{"formula": "ordered Sn0.5Ge0.5Se", "sg": "Pmc2_1", "xc": "hybrid DFT (HSE06)", "calculated smallest direct gap [eV]": 1.43, "calculated SOC-corrected band gap [eV]": 1.02}
{"formula": "CuS2", "sg": "Pa-3", "expt.": "bulk modulus 99 GPa (powder, synchrotron X-ray diffraction in a diamond anvil cell to 29.6 GPa)", "xc": "DFT (r2SCAN)", "compression modulus [GPa]": 87}
{"formula": "Cl3 Li1 Sn1", "sg": "R3c", "xc": "r²SCAN+rVV10", "magnetic moment [Bohr magnetons per atom]": 0.0}
{"formula": "ordered AgTe0.5S1.5", "sg": "Cc", "xc": "DFT (r2SCAN)", "compression modulus [GPa]": 29}
{"formula": "(10-12) Fe7 Mn2 surface", "sg": "P-3m1", "xc": "DFT (r2SCAN)", "surface energy γ [J m-2]": 2.2}
{"formula": "N2 Nb3", "sg": "R-3c", "xc": "DFT (r2SCAN)", "calculated density [g/cc]": 8.20, "ΔE vs. competing phases [meV per atom]": 34, "atomisation energy per atom [eV per atom]": 6.91, "total DOS at the Fermi energy [per eV per atom]": 0.51}
{"formula": "Sr4OCl6", "sg": "P63mc", "xc": "DFT (r2SCAN)", "calculated energy gap [eV]": 5.3}
{"formula": "Fe3 Ga1 Si2", "sg": "P6/mmm", "xc": "r²SCAN+DMFT at 600 K with a fixed double counting", "relative DMFT spectral weight of the magnetic ions at the poorer gap edge (taken as 0 for no gap or a gap set by a wide band) [%]": 0.00}
{"formula": "CdZn4S5", "sg": "P3m1", "case": "(11-20) surface", "xc": "DFT (r2SCAN)", "ionisation energy [eV]": 6.3}
{"formula": "1:2 ordered perovskite Ba3CaTa2O9", "xc": "DFT (r2SCAN)", "enthalpy of formation [eV per atom]": -3.3}
{"formula": "Hf1 Mn3", "sg": "P3m1", "xc": "DFT (r2SCAN)", "magnetic moment [Bohr magnetons per atom]": 0.0}
{"formula": "O10 S3 Sb2", "sg": "C2/c", "xc": "HSEsol", "calculated energy gap [eV]": 5.1}